{"formula": "PbK2Cl4", "sg": "C2/m", "xc": "PET-OMat-S (machine-learned potential)", "mean atomic volume [A^3/atom]": 33.0}
{"formula": "RhTi", "sg": "P4/mmm", "case": "-3% [001] uniaxial strain", "xc": "DFT (LDA)", "mean atomic volume [A^3/atom]": 14.0, "measured": "unstrained RhTi (P4/mmm): volume 14.95 Å³/atom (diffraction)"}
{"formula": "ordered ZnPbAs0.5PSb0.5", "sg": "P1", "xc": "PET-MAD-S 1.6 (machine-learned potential)", "remark": "without LO-TO splitting", "highest Γ-point phonon frequency [cm⁻¹]": 326}
{"formula": "Hg5Se3Te2", "sg": "Imm2", "xc": "DFT (PBEsol)", "calculated VBM–CBM gap [eV]": 0.00}
{"formula": "Sn3Ga3Cu4", "sg": "P3m1", "xc": "MACE-MPA-0 (machine-learned potential)", "mean atomic volume [A^3/atom]": 18.9}
{"formula": "Sb3Te3O", "sg": "P63/m", "xc": "DFT (r2SCAN)", "remark": "doubtful", "DOS within ~0.4 eV of EF [states/eV per atom]": 0.304}
{"formula": "La2S2Te", "sg": "P-3m1", "xc": "PET-OMat-S (machine-learned potential)", "elastic tensor component C44 [GPa]": 28.95, "VRH Poisson's ratio": 0.320, "speed of sound (longitudinal, polycrystalline) [km/s]": 4.012, "speed of sound (shear waves, polycrystal) [km/s]": 2.065, "Debye temperature derived from elastic moduli [K]": 220.2}
{"formula": "CdSc4P4Se", "sg": "R3m", "xc": "DFT (r2SCAN)", "hole conductivity effective mass (directional harmonic mean) [m₀]": 2.334}